{"compound": "titanium monoboride (TiB)", "space_group": "No. 63", "method": "r2SCAN", "volume per atom [Å³ per atom]": 11, "experiment": "TiB (Pnma): volume 10.67 Å³/atom (diffraction)"}
{"compound": "Zr3Ti2GaAl3", "space_group": "P63/mcm", "method": "r2SCAN", "heat of formation [eV atom⁻¹]": -0.5}
{"compound": "NaLiSiO3", "space_group": "Cc", "method": "HSE06", "calculated smallest direct band-gap energy Eg,dir [eV]": 6.53, "calculated density [g/cc]": 2.61, "ΔE vs. competing phases [meV atom⁻¹]": 5}
{"compound": "alpha-yttrium disilicate", "method": "r2SCAN", "magnetic moment per atom [μB per atom]": 0.0}
{"compound": "K2NaAlH5", "space_group": "No. 8", "method": "r2SCAN", "calculated density [g/cc]": 1.65, "cohesive energy per atom [eV atom⁻¹]": 2.29}
{"compound": "RbKBe2V2O8", "space_group": "P-3m1", "method": "r2SCAN+rVV10", "magnetic moment per atom [μB per atom]": 0.0}
{"compound": "KAgTa2O6", "space_group": "No. 225", "method": "r2SCAN", "heat of formation [eV atom⁻¹]": -2.6}
{"compound": "barium chromate (BaCrO4)", "space_group": "No. 62", "method": "r2SCAN+U", "magnetic moment per atom [μB per atom]": 0.0}
{"compound": "potassium hexachloroniobate(IV) (K2NbCl6)", "space_group": "No. 128", "method": "r2SCAN+rVV10", "calculated density [g/cc]": 2.69, "ΔE vs. competing phases [meV atom⁻¹]": -40, "cohesive energy per atom [eV atom⁻¹]": 3.80}
{"compound": "dibarium ferrite (Ba2Fe2O5)", "space_group": "No. 4", "method": "r2SCAN", "magnetic moment per atom [μB per atom]": 0.0}
{"compound": "LuScCl3", "space_group": "No. 12", "method": "HSEsol", "volume per atom [Å³ per atom]": 23}
{"compound": "Rb2PdS2", "space_group": "No. 71", "method": "r2SCAN+rVV10", "volume per atom [Å³ per atom]": 26}